Computed values

When D022 VNi₃ is calculated with DFT (PBEsol), the mean atomic volume is 10.8 Å³ per atom. Measurements on it find a volume of 11.14 Å³/atom (diffraction).
We ran SevenNet-l3i5 (machine-learned potential) on a (0 0 1)-oriented surface of β-BeO (t_film = 8.1 Å) and found that its γ_surf is 1.64 J/m2.
When a neutral As-on-Pd antisite in CaPd2As2 (I4/mmm) (25-atom cell) is calculated with DFT (r2SCAN), the average DOS within approximately ±0.4 eV of the Fermi level is 0.342 states/eV per atom.
When a zinc substitutional on indium (ZnIn) (site 3 of 3) in triclinic ordered In₀.₇₅Ga₀.₂₅P (#1) (substitution level 1/12) is calculated with DFT (PBEsol) (remark: doubtful), the ΔE_sub is 0.47 eV.
When a (101̄0)-oriented surface of WZ AlAs (t_film = 6.9 Å) is calculated with DFT (PBEsol), the electron affinity (EA) is 3.91 eV. Experiment gives AlAs (zincblende, F-43m) an electron affinity of 3.5 eV (298 K).
When a (112̄0)-oriented surface of rhombohedral ordered Sn₀.₂₅Si₀.₇₅ (#160) (H-capped slab of thickness 12.2 Å) is calculated with DFT (r2SCAN), the surface energy referenced to the bulk and molecular H₂ is 0.083 J/m2.
We ran r²SCAN+SOC on Nb (Im-3m) and found that its computed energy band gap is 0.00 eV. In experiments on it, the band gap is 0 eV (a metal, no gap).
We ran DFT (PBE) on the (110) surface of TiNbC2 (P4/mmm) (11.0 Å film) and found that its WF is 3.83 eV.
We ran optB88-vdW on a neutral titanium vacancy (VTi) in trigonal TiZr₂N₃ (titanium zirconium nitride) (#164) (24 atoms per supercell) and found that its average DOS within approximately ±0.4 eV of the Fermi level is 0.328 states/eV per atom.
We ran DFT (PBEsol) on orthorhombic HfNbVTiO₈ (#47) and found that its enthalpy of formation is -2.95 eV/atom.
We ran DFT (PBE) on a (1 1 0)-oriented surface of B1 ZnO (t_film = 7.7 Å) and found that its mean nearest-neighbor separation is 2.087 Å, its film thickness measured between the outermost atomic centers is 6.001 Å and its shortest nearest-neighbor distance is 2.063 Å.
We ran DFT (PBE) on Zn substituting for In in In (Im-3m) (1 in 32) and found that its ΔE_sub is 0.17 eV.